According to PET-OMAD-S (machine-learned potential), monoclinic Sc2TaNbSe8 (scandium tantalum niobium selenide) (No. 5) has a volume of 22.1 Å³/atom.
According to HSE06, monoclinic La2Ga2TeSe3 (No. 6) has a volume of 25.8 Å³/atom.
According to PBEsol, CsLuSe2 (P63/mmc) has a volume of 29.9 Å³/atom.
According to PET-MAD-S 1.6+D3(BJ) (machine-learned potential), monoclinic Cd2Hg3STe4 (No. 8) (-2.4% uniaxial strain along [010]) has a volume of 32.4 Å³/atom.
According to BLYP, tetragonal CaCu2SiS4 (No. 121) (+1.6% uniaxial strain along [100]) has a volume of 21.4 Å³/atom.
At the SevenNet-l3i5 (machine-learned potential) level, hexagonal Rb2O (rubidium oxide) (No. 194) shows a volume of 39.1 Å³/atom. Experimentally, Rb2O (Fm-3m) has a volume of 25.52 Å³/atom (diffraction).
According to r2SCAN+D3(BJ)+SOC, orthorhombic K2Li2TiTe4 (potassium lithium titanium telluride) (No. 21) has a volume of 31.9 Å³/atom.
At the r2SCAN level, orthorhombic Mg3SSe2 (No. 71) shows a volume of 19.4 Å³/atom.
According to WC, cubic Cs2RbAsF6 (No. 225) has a volume of 21.0 Å³/atom.
At the r2SCAN level, tetragonal Ti2Rh4Ni2B (titanium rhodium nickel boride) (No. 139) shows a volume of 12.6 Å³/atom.
According to r2SCAN, In4SbP3 (Cm) has a volume of 27.9 Å³/atom.
According to PBEsol, orthorhombic La3YS4 (lanthanum yttrium sulfide) (No. 65) has a volume of 23.4 Å³/atom.
At the WC level, Ba2AuP (R-3m) shows a volume of 35.2 Å³/atom.
At the SevenNet-0 (machine-learned potential) level, orthorhombic CsRbS2 (cesium rubidium sulfide) (No. 44) shows a volume of 41.9 Å³/atom.
According to optB88-vdW, rhombohedral HfSn2S6 (hafnium tin sulfide) (No. 148) has a volume of 23.5 Å³/atom.
At the PBEsol+D3 level, Cu2CaGeTe4 (I-42m) shows a volume of 28.7 Å³/atom.
At the r2SCAN level, MgIn2 (R32) shows a volume of 24.3 Å³/atom.
According to LDA, tetragonal Sc-Zr-Zn compound ScZrZn (No. 129) has a volume of 19.1 Å³/atom.
According to r2SCAN, rhombohedral KInO2 (potassium indium oxide) (No. 166) has a volume of 14.5 Å³/atom.
According to PET-OMAD-S (machine-learned potential), Cu2MgSiS4 (I-42m) has a volume of 18.2 Å³/atom. As measured, Cu2MgSiS4 (Pmn21) has a volume of 18.83 Å³/atom (293 K, diffraction).
At the PBEsol level, tetragonal Al3P2As (No. 119) shows a volume of 21.3 Å³/atom.
At the PBEsol level, GaAlN2 (R-3m) (at 4.5 GPa) shows a volume of 8.7 Å³/atom.
According to WC, RbGeP (R3m) has a volume of 26.3 Å³/atom.
At the PBEsol level, tetragonal VGeS4 (No. 109) shows a volume of 18.5 Å³/atom.